{"compound": "In2 Li1 Ru1", "space_group": "Fm-3m, no. 225", "method": "PET-MAD-S 1.6 (machine-learned potential)", "volume [Å³ per atom]": 16.9, "expt.": "volume 16.69 Å³/atom (diffraction)"}
{"compound": "ordered Hf0.5Ti0.5O2", "space_group": "P21, no. 4", "method": "PBE", "calculated band gap [eV]": 2.56, "expt.": "Hf0.5Ti0.5O2 (orthorhombic, Pbcn): optical gap 3.42 eV (film, annealed, indirect allowed transition, XPS Hf:Ti 0.38:0.62, optical absorption)"}
{"compound": "Li1 Zn1", "space_group": "R-3m, no. 166", "system": "under 3 GPa pressure", "method": "PBEsol", "lattice constant a [Å]": 2.646, "lattice constant c [Å]": 13.34, "density [g/cm³]": 4.452, "mean distance to the nearest neighbour [Å]": 2.646, "shortest distance from Zn to its first shell of neighbours [Å]": 2.646, "longest distance from Zn to its first shell of neighbours [Å]": 2.698}
{"compound": "Ga1 In1 O6 Sc2", "space_group": "R3, no. 146", "system": "+1.5% shear, axes [0001] and [11-20]", "method": "PBEsol", "mean distance to the nearest neighbour [Å]": 2.013, "shortest distance from O to its first shell of neighbours [Å]": 1.954, "longest distance from O to its first shell of neighbours [Å]": 2.270}
{"compound": "Cu1 O2", "space_group": "Cmcm, no. 63", "method": "LDA", "density of states within about 0.2 eV of the Fermi level [states/eV per atom]": 0.933}
{"compound": "In2GaAlO6", "space_group": "P-6m2", "method": "r²SCAN", "mean electron effective mass [electron masses]": 0.26}
{"compound": "Fe1 S2 Se2 V1", "space_group": "P-6m2, no. 187", "method": "rVV10", "volume [Å³ per atom]": 18.6}
{"compound": "Janus SnSSe", "space_group": "P3m1, no. 156", "method": "RPBE", "calculated band gap [eV]": 0.82, "expt.": "SnSSe (alloy, P-3m1): band gap 1.59 eV (nanostructure, diffuse reflectance)"}
{"compound": "K1 La1 O6 Ti2", "space_group": "I-42m, no. 121", "method": "PBE", "calculated smallest direct gap [eV]": 1.915}
{"compound": "B1 Fe1 Mo1", "space_group": "Fmmm, no. 69", "system": "+3% biaxial strain parallel to (001), zero out-of-plane strain", "method": "PBE", "density of states within about 0.4 eV of the Fermi level [states/eV per atom]": 0.681, "largest spin moment on one atom [μB]": 2.204, "energy relative to the unstrained cell [meV/atom]": 29.47, "mean in-plane stress, positive in tension [GPa]": 13.63}
{"compound": "2H-AlN", "system": "(11-20)-plane biaxial strain: -4.5%", "method": "SevenNet-l3i5+D3(BJ) (machine-learned potential)", "energy relative to the unstrained cell [meV/atom]": 46.11, "mean in-plane stress, positive in tension [GPa]": -14.87}
{"compound": "Ge1 Mo2 Si7 Ta2", "space_group": "P4mm, no. 99", "method": "LAK", "formation energy [eV per atom]": -0.28}
{"compound": "W2Se3S", "system": "sheet, +0.5% biaxial strain in its plane", "method": "SevenNet-0 (machine-learned potential)", "energy relative to the unstrained cell [meV/atom]": 0.671, "mean in-plane stress, positive in tension [N/m]": 0.682}
{"compound": "Se2 V1", "system": "2D form, in-plane strain: +1%, biaxial", "method": "r²SCAN", "remark": "not the ground state; doubtful", "energy relative to the unstrained cell [meV/atom]": 1.816, "mean in-plane stress, positive in tension [N/m]": 0.896}
{"compound": "Mo1 O9 W2", "space_group": "Cmmm, no. 65", "system": "+2.4% [010] uniaxial strain, lateral dimensions fixed", "method": "PBEsol", "calculated band gap [eV]": 0.21}
{"compound": "cubic LaCoO3", "system": "under 2.5 GPa pressure", "method": "WC", "remark": "doubtful", "net magnetic moment [μB per atom]": 0.31, "expt.": "LaCoO3 (perovskite, pseudocubic): saturation moment per atom 0.7 μB (10 K, per Co, at 25 kOe in plane; epitaxial film, tensile-strained on SrTiO3/Si(100), SQUID magnetometry)"}
{"compound": "Al6 Fe2 Hf1 Nb2", "space_group": "Pmmn, no. 59", "method": "PBE", "formation energy [eV per atom]": -0.33}
{"compound": "Ba2HfVO6", "space_group": "P4/mmm", "method": "LDA", "net magnetic moment [μB per atom]": 0.08}
{"compound": "Ir1 O2", "system": "2D form", "method": "MACE-MPA-0 (machine-learned potential)", "mean in-plane Young's modulus of the sheet [N/m]": 57.47}
{"compound": "Bi5 Pb1", "space_group": "P-62m, no. 189", "system": "under 1.5 GPa pressure", "method": "MACE-MPA-0 (machine-learned potential)", "volume [Å³ per atom]": 30.9}
{"compound": "Ge2 Se1 Sn1 Te2", "space_group": "P3m1, no. 156", "system": "+1.5% biaxial strain parallel to (0001), zero out-of-plane strain", "method": "HSE06@PBE", "calculated band gap [eV]": 0.59}
{"compound": "Co2GeSi", "space_group": "Pmn21", "method": "SCAN", "density of states within about 0.2 eV of the Fermi level [states/eV per atom]": 0.244, "spin polarisation near the Fermi level [%]": 2.27, "largest spin moment on one atom [μB]": 0.616}
{"compound": "ordered GaSe0.625S0.375", "space_group": "P3m1, no. 156", "system": "(0001)-plane biaxial strain: -0.5%", "method": "HSE06@PBE", "calculated smallest direct gap [eV]": 2.040}
{"compound": "Fe2 O14 P4 Sr1", "space_group": "P-1, no. 2", "system": "+3% biaxial strain parallel to (001), zero out-of-plane strain", "method": "MACE-MPA-0 (machine-learned potential)", "remark": "not the ground state", "energy relative to the unstrained cell [meV/atom]": 13.79, "mean in-plane stress, positive in tension [GPa]": 5.471}